Calculated properties

[r2SCAN with independent particles and G0W0's gap] Ge2TeSe (P63mc): ε_∞ (IPA) = 18.60, spread in the absorption edge across light polarizations = 0.01 eV, photovoltaic efficiency limit for an absorber thickness of 500 nm = 6.5 %
[r2SCAN+rVV10] cubic Li2ZnGa (F-43m, #216): energy width ΔE of the transparent range above the lowest plasmon resonance = 0.28 eV, hyperbolic bandwidth = 0.00 eV, metric chroma (C*) = 48, color coordinate L* = 74, color coordinate a* = 43, CIE b* = 22
[DFT (PBE)] cubic CaYTc4 (F-43m, #216): density = 7.78 g/cm^3, energy relative to competing phases = 147 meV/atom, cohesive energy per atom = 5.56 eV per atom, electronic DOS g(E_F) = 0.98 per eV per atom
[DFT (r2SCAN)] cubic Sc2TcIn (Fm-3m, #225): net magnetic moment μ = 0.00 μ_B/atom
[hybrid DFT (HSE06)] orthorhombic cesium tetrachloroaluminate (CsAlCl4) (Pnma, #62): theoretical minimum direct energy gap = 6.98 eV
[DFT (r2SCAN)] orthorhombic potassium tetrabromoaluminate (KAlBr4) (Pnna, #52): net magnetic moment μ = 0.00 μ_B/atom
[DFT (r2SCAN)] UCoC2 (P4/nmm): net magnetic moment μ = 0.00 μ_B/atom
[hybrid DFT (HSE06)] cubic RhAsS (P213, #198): theoretical minimum direct energy gap = 2.25 eV
[r2SCAN, for the best-conducting or the mean polarisation] tetragonal Y2Au2Tl (P4/mbm, #127): lowest plasmon energy for the most conductive or the average polarisation = 11.60 eV
[DFT (r2SCAN)] rhombohedral Ba2Rh3Ir (R-3m, #166): density = 10.58 g/cm^3, energy relative to competing phases = 64 meV/atom, cohesive energy per atom = 4.74 eV per atom, electronic DOS g(E_F) = 0.82 per eV per atom
[DFT (r2SCAN)] tetragonal Ba4Ti5P2O9 (P4/mmm, #123): volume per atom = 15.0 Å³ per atom
[phonons alone in PBEsol, at 300 K] hexagonal lanthanum monobromide (LaBr) (P63/mmc, #194): electron mean free path at room temperature = 12.2 nm
[DFT (r2SCAN)] Au2Sb4Te3 (P-3m1): density = 8.49 g/cm^3, energy relative to competing phases = 98 meV/atom, cohesive energy per atom = 2.66 eV per atom, electronic DOS g(E_F) = 0.40 per eV per atom
[DFT (r2SCAN)] rhombohedral Mg4HgO5 (R-3m, #166): theoretical band gap = 1.96 eV
[DFT (r2SCAN)] LiNiAs (Pnma): E_form = -0.39 eV per atom
[DFT (r2SCAN)] tetragonal LiTaOF4 (P4/n, #85): density = 5.01 g/cm^3, energy relative to competing phases = 12 meV/atom, cohesive energy per atom = 5.65 eV per atom
[HSE06, of the electrons alone, at long wavelengths] orthorhombic CsSbO(OH)4 (I222, #23): refractive index anisotropy (Δn) = 0.042, optical refractive index = 1.676
[DFT (r2SCAN)] tetragonal Re4RuAl2 (I4/mmm, #139): inverse absorption coefficient α⁻¹ at 30.4 nm from time-dependent density functional theory = 38.1 nm, inverse absorption coefficient α⁻¹ at 58.4 nm from time-dependent density functional theory = 5.8 nm, R(30.4 nm) from TDDFT = 0.36 %, R(58.4 nm) from TDDFT = 31.3 %
[r2SCAN+rVV10] trigonal Rb2K2I (P-3m1, #164): net magnetic moment μ = 0.00 μ_B/atom
[DFT (r2SCAN)] NASICON-type NaTi2(AsO4)3: density = 3.52 g/cm^3, energy relative to competing phases = -12 meV/atom, cohesive energy per atom = 5.05 eV per atom
[DFT (r2SCAN)] triclinic NaTbW2O8 (P1, #1): hydrostatic piezoelectric coefficient d_h = 3.1 pC/N, max. piezoelectric shear coefficient d_shear = 6.2 pC/N, maximum thickness-shear mode (TSM) coupling k² = 2.9 %
[DFT (r2SCAN)] monoclinic Tl2Ge2Te3 (C2, #5): optical dielectric constant = 23.62
[r2SCAN, of the electrons alone, at long wavelengths] CsSbF6 (R-3): optical refractive index = 1.426, refractive index anisotropy (Δn) = 0.012; vs experiment: refractive index 1.4 (powder, at 589 nm, in the basal plane, grain immersion in white light)
[r2SCAN, averaged at 300 K] rhombohedral bismuth telluride (R-3m, #166): mean hole effective mass m_h* = 0.18 mₑ; vs experiment: hole mass 0.2 m_e (300 K)